First-principles data

We ran MN12-SX on antifluorite magnesium germanide (uniaxially strained by +1% along [001]) and found that its onset energy of strong light absorption (abs. coeff. 10/μm) is 1.719 eV, its reflectance (589 nm) is 52.15 %, its index of refraction n for 589 nm light is 5.813, its extinction coefficient κ (λ = 589 nm) is 1.474, its index of refraction n for 193 nm light is 0.463 and its extinction coefficient κ (λ = 193 nm) is 1.971. In experiments on unstrained Mg2Ge (Fm-3m), the refractive index is 3.73.

When FeAl$_4$ in I4/m, tetragonal is calculated with PET-OMat-S (machine-learned potential), the bulk modulus K is 117 GPa.

When sulvanite NbCu$_3$Te$_4$ in P$\bar{4}$3m, cubic is calculated with PBEsol+DMFT, the largest long-lived d-shell local moment in the paramagnetic state is 0.033 Bohr magnetons and the maximum instantaneous local moment of a d shell is 1.744 Bohr magnetons.

We ran r2SCAN on C49 zirconium disilicide (5 GPa) and found that its mean atomic volume is 16.1 Å³ per atom. Experimentally, ZrSi2 (Cmcm) at ambient pressure has a volume of 16.71 Å³/atom (diffraction).

We ran LDA on PbClI in P4/nmm, tetragonal (remark: doubtful: it includes the strain energy of another functional's geometry) and found that its heat of formation is -1.13 eV atom⁻¹.

We ran r2SCAN on Rb2TlGaCl6 in P4/mmm and found that its mean atomic volume is 30.5 Å³ per atom.

When Y$_2$NbVO$_8$ in I$\bar{4}$m2, tetragonal is calculated with PET-OMAD-S (machine-learned potential), the mean atomic volume is 13.8 Å³ per atom.

We ran PBEsol on Zr$_3$Pd$_2$NiAl$_3$ in P$\bar{6}$2m, hexagonal (uniaxially strained by +1% along [11$\bar{2}$0]) and found that its N(E) within ~0.2 eV of E$_F$ is 0.477 states/eV per atom, its E(ε) − E(0) is 0.686 meV atom⁻¹ and its axial stress under uniaxial loading (tensile positive) is 1.423 GPa.

When HgPbMn$_2$Te$_4$ in C2/m, monoclinic is calculated with PBEsol, the magnetic moment is 1.02 μB per atom.

We ran r²SCAN+rVV10 on C$_{16}$H$_{48}$Ge$_4$Tl$_2$P$_2$ in P$\bar{1}$, triclinic (remark: doubtful) and found that its hole effective mass m$_h$* harmonically averaged over directions is 8.585 m₀.

When In$_2$SSe$_2$ in I4$_1$md, tetragonal (2 GPa) is calculated with PBEsol, the theoretical band-gap energy is 1.29 eV.

When Ag$_3$GeS$_4$ in Pmn2$_1$, orthorhombic (uniaxially strained by -2% along [001]) is calculated with r2SCAN, the N(E) within ~0.4 eV of E$_F$ is 0.610 states/eV per atom, the E(ε) − E(0) is 1.652 meV atom⁻¹ and the axial stress under uniaxial loading (tensile positive) is -1.165 GPa.

When Ag2PbVO4 in P-6m2 is calculated with PBEsol, the magnetic moment is 0.12 μB per atom.

We ran LDA on In3GaSe3S in Cm (remark: doubtful: it includes the strain energy of another functional's geometry) and found that its heat of formation is -0.54 eV atom⁻¹.

When Ce3ZnN in P4/mmm (on the lattice of La3ZnN) is calculated with PBEsol, the magnetic moment is 0.17 μB per atom.

We ran WC on YAl$_2$BN$_4$ in P2/m, monoclinic and found that its theoretical smallest direct gap is 1.096 eV.

When Hf$_2$MoCo$_6$Al$_3$ in P4/mmm, tetragonal (under biaxial strain of +2.4% in the (001) plane) is calculated with PBEsol, the N(E) within ~0.4 eV of E$_F$ is 0.691 states/eV per atom, the spin polarization near the Fermi level is 4.52 %, the largest atomic spin magnetic moment is 1.184 Bohr magnetons and the mean biaxial stress (tension positive) is 6.069 GPa.

When Ca$_3$Au$_2$Zn$_2$Sb$_4$ in P$\bar{3}$m1, trigonal (+2.4% (0001) biaxial strain, out-of-plane dimension fixed) is calculated with HSE06, the N(E) within ~0.4 eV of E$_F$ is 0.068 states/eV per atom.

When Li$_{10}$SiP$_2$Se$_{12}$ in P4$_2$mc, tetragonal (uniaxially strained by +1% along [100], zero transverse strain) is calculated with N12, the theoretical band-gap energy is 1.57 eV.

When Cs2GeClBr3 in Immm is calculated with PET-OMAD-S (machine-learned potential), the mean atomic volume is 36.0 Å³ per atom.

We ran rev-vdW-DF2 on W$_3$ZrS$_7$Te in P3m1, trigonal (under biaxial strain of +1.6% in the (0001) plane) and found that its mean atomic volume is 20.2 Å³ per atom.

We ran r²SCAN+D3(BJ) on SnWS$_3$Se in C2/m, monoclinic and found that its average of the 6 shortest interatomic distances from the W site is 2.457 Å.

We ran BEEF-vdW on L12 VPd$_3$ (uniaxially strained by +3% along [001]) (remark: doubtful) and found that its average Fermi velocity is 2.135 10⁵ m/s.

When platinum tetrafluoride in I4$_1$md, tetragonal (uniaxially strained by +0.75% along [110]) is calculated with BLYP, the E(ε) − E(0) is -0.254 meV atom⁻¹ and the axial stress under uniaxial loading (tensile positive) is -0.014 GPa.

When SrIrNi in Imma, orthorhombic (uniaxially strained by -1.6% along [100]) is calculated with LDA, the N(E) within ~0.2 eV of E$_F$ is 0.703 states/eV per atom.

We ran r2SCAN on VNi in Pm$\bar{3}$m, cubic and found that its N(E) within ~0.2 eV of E$_F$ is 1.139 states/eV per atom, its average Fermi velocity is 2.936 10⁵ m/s, its spin polarization near the Fermi level is 8.30 % and its largest atomic spin magnetic moment is 1.591 Bohr magnetons.

When Hg$_3$TeSe$_2$ in Cmc2$_1$, orthorhombic (uniaxially strained by -3% along [001]) is calculated with r2SCAN, the E(ε) − E(0) is 5.139 meV atom⁻¹ and the axial stress under uniaxial loading (tensile positive) is -1.684 GPa.

When CdAt$_2$ in P6$_3$mc, hexagonal is calculated with GAM (remark: doubtful: it includes the strain energy of another functional's geometry), the heat of formation is -0.62 eV atom⁻¹.

We ran PBEsol on an isolated sheet of TiSnTeS$_3$ and found that its N(E) within ~0.2 eV of E$_F$ is 0.202 states/eV per atom.

When HfMn$_2$Ni$_9$ in P4/mmm, tetragonal (uniaxially strained by -0.75% along [100]) is calculated with r²SCAN+rVV10, the N(E) within ~0.4 eV of E$_F$ is 0.592 states/eV per atom, the spin polarization near the Fermi level is -25.35 % and the largest atomic spin magnetic moment is 3.695 Bohr magnetons.

We ran MS-PBEl on FeNi$_6$Zn in P4/mmm, tetragonal and found that its magnetic moment is 0.79 μB per atom.

We ran SCAN+rVV10 on CTe2 in R-3c (remark: doubtful: it includes the strain energy of another functional's geometry) and found that its heat of formation is 1.21 eV atom⁻¹.